{"compound": "PbSi2", "space_group": "P3m1", "method": "LAK", "electronic density of states near the Fermi level (within about 0.2 eV) [states/eV per atom]": 0.036}
{"compound": "VWN2", "space_group": "Pmn21", "system": "+1.5% (001) biaxial strain", "method": "PBEsol", "electronic density of states near the Fermi level (within about 0.2 eV) [states/eV per atom]": 0.636, "strain energy per atom [meV/atom]": 4.332, "⟨σ_∥⟩ (tension positive) [GPa]": 4.230}
{"compound": "Fe3PtNi3", "space_group": "R3m", "system": "+1.2% biaxial strain in the (0001) plane", "method": "LDA", "electronic density of states near the Fermi level (within about 0.2 eV) [states/eV per atom]": 1.039, "spin polarization P close to the Fermi level [%]": -65.76, "maximum site-projected spin moment [μ_B]": 2.748}
{"compound": "Hf2Zr3N5", "space_group": "C2/m", "system": "[001], [010] shear strain component = +4.5%", "method": "PBE", "electronic density of states near the Fermi level (within about 0.2 eV) [states/eV per atom]": 0.317}
{"compound": "GeSi4C4Sn", "space_group": "Imm2", "system": "+2% biaxial strain in the (001) plane, other dimensions held", "method": "GFN1-xTB (tight binding)", "electronic density of states near the Fermi level (within about 0.2 eV) [states/eV per atom]": 0.198, "strain energy per atom [meV/atom]": 11.82, "⟨σ_∥⟩ (tension positive) [GPa]": 6.813}
{"compound": "Ba2TiNbO6", "space_group": "P4/mmm", "method": "r2SCAN", "electronic density of states near the Fermi level (within about 0.2 eV) [states/eV per atom]": 0.218}
{"compound": "B2 MgPd", "method": "PBE", "electronic density of states near the Fermi level (within about 0.2 eV) [states/eV per atom]": 0.429}
{"compound": "Ti5C2N3", "space_group": "R-3m", "system": "-3% (0001) biaxial strain", "method": "LDA (VWN)", "electronic density of states near the Fermi level (within about 0.2 eV) [states/eV per atom]": 0.314}
{"compound": "hcp K", "space_group": "P63/mmc", "method": "PBE", "electronic density of states near the Fermi level (within about 0.2 eV) [states/eV per atom]": 0.745, "mean Fermi velocity ⟨v_F⟩ [10⁵ m/s]": 7.911, "energy relative to bcc [meV/atom]": 1.18}
{"compound": "TiIn", "space_group": "P4/mmm", "method": "PBEsol", "electronic density of states near the Fermi level (within about 0.2 eV) [states/eV per atom]": 0.786, "mean Fermi velocity ⟨v_F⟩ [10⁵ m/s]": 3.726}
{"compound": "CuC2N2Se2", "system": "sheet, on the lattice of CuC2N2S2", "method": "AM05", "electronic density of states near the Fermi level (within about 0.2 eV) [states/eV per atom]": 0.584}
{"compound": "AgAlSn2O6", "space_group": "P4/mmm", "method": "PBE", "remark": "doubtful", "electronic density of states near the Fermi level (within about 0.2 eV) [states/eV per atom]": 0.136}
{"compound": "Rh4SiAs", "space_group": "R-3m", "method": "LDA", "electronic density of states near the Fermi level (within about 0.2 eV) [states/eV per atom]": 0.521}
{"compound": "ReNi2Zn", "space_group": "Pmmm", "method": "r2SCAN", "electronic density of states near the Fermi level (within about 0.2 eV) [states/eV per atom]": 0.760, "mean Fermi velocity ⟨v_F⟩ [10⁵ m/s]": 2.757}
{"compound": "TiTaGe2", "space_group": "Pmm2", "system": "+2% (100) biaxial strain, out-of-plane dimension fixed", "method": "PBE", "electronic density of states near the Fermi level (within about 0.2 eV) [states/eV per atom]": 0.461, "mean Fermi velocity ⟨v_F⟩ [10⁵ m/s]": 5.660}
{"compound": "SrCaCu2O4", "space_group": "I4/mmm", "system": "+1% (001) biaxial strain, out-of-plane dimension fixed", "method": "PW91", "electronic density of states near the Fermi level (within about 0.2 eV) [states/eV per atom]": 0.197, "strain energy per atom [meV/atom]": 2.789, "⟨σ_∥⟩ (tension positive) [GPa]": 3.703}
{"compound": "PtNi3Si4", "space_group": "Pm", "system": "at the lattice parameters of PtNi3Ge4", "method": "r2SCAN", "electronic density of states near the Fermi level (within about 0.2 eV) [states/eV per atom]": 0.292}
{"compound": "ZrWTe4", "space_group": "P2/m", "method": "rev-vdW-DF2", "electronic density of states near the Fermi level (within about 0.2 eV) [states/eV per atom]": 0.662}
{"compound": "Hg2SSe", "space_group": "R-3m", "method": "r2SCAN", "electronic density of states near the Fermi level (within about 0.2 eV) [states/eV per atom]": 0.412, "mean Fermi velocity ⟨v_F⟩ [10⁵ m/s]": 4.683}
{"compound": "CdI2-type ferrous bromide", "system": "+2% [11-20] uniaxial strain", "method": "LDA", "electronic density of states near the Fermi level (within about 0.2 eV) [states/eV per atom]": 1.061, "mean Fermi velocity ⟨v_F⟩ [10⁵ m/s]": 1.039, "spin polarization P close to the Fermi level [%]": -100, "maximum site-projected spin moment [μ_B]": 3.341, "strain energy per atom [meV/atom]": 1.985, "uniaxial normal stress (compression negative) [GPa]": 1.319, "experiment": "unstrained FeBr2 (P-3m1): ordered moment 3.9 μB (for Fe)"}
{"compound": "LiRhAl2", "space_group": "Fm-3m", "system": "at the lattice parameters of LiRhGa2", "method": "PBEsol", "electronic density of states near the Fermi level (within about 0.2 eV) [states/eV per atom]": 0.371, "mean Fermi velocity ⟨v_F⟩ [10⁵ m/s]": 8.174, "G_H [GPa]": 63.98, "E_Hill [GPa]": 164.3, "single-crystal elastic constant C11 [GPa]": 168.2, "single-crystal elastic constant C12 [GPa]": 106.0}
{"compound": "W2C (tungsten semicarbide)", "space_group": "Pnnm", "method": "PW91", "electronic density of states near the Fermi level (within about 0.2 eV) [states/eV per atom]": 0.507}
{"compound": "Hf2CoRu3Si4", "space_group": "C222", "system": "at the lattice parameters of Hf2CoNi3Si4", "method": "PBE", "electronic density of states near the Fermi level (within about 0.2 eV) [states/eV per atom]": 0.605}
{"compound": "rock-salt scandium mononitride", "system": "-2% (001) biaxial strain", "method": "PBEsol", "electronic density of states near the Fermi level (within about 0.2 eV) [states/eV per atom]": 0.035, "strain energy per atom [meV/atom]": 14.82, "⟨σ_∥⟩ (tension positive) [GPa]": -10.90}